Computed values

Calculations on WTaGe2Si2 in Cm with PBEsol yield a formation enthalpy of -0.31 eV per atom. Calculations on ScZn2Si in P4/mmm with OFR2 yield a formation enthalpy of -0.38 eV per atom. Calculations on Pd3PtSn4 in Pm with MACE-MPA-0 (machine-learned potential) yield a formation enthalpy of -0.53 eV per atom. With r2SCAN, we obtain for Pb2HgS3 in Cmcm a formation enthalpy of -0.48 eV per atom. Calculations on AgGaSSe in C2/m with r2SCAN+rVV10 yield a formation enthalpy of -0.24 eV per atom. With HSE06, we obtain for Zr2Al3 in P4/m a formation enthalpy of -0.55 eV per atom. In the lab, Zr2Al3 (orthorhombic Zr2Al3 type (oF40), Fdd2) shows a formation enthalpy of -298 kJ/mol (298 K, solution calorimetry in liquid Al). With PBEsol, we obtain for ordered Mg0.5Cd0.5Se in Pmn2_1 a formation enthalpy of -0.84 eV per atom. With PET-MAD-S 1.6 (machine-learned potential), we obtain for K2AgF5 in P4/mmm a formation enthalpy of -2.13 eV per atom.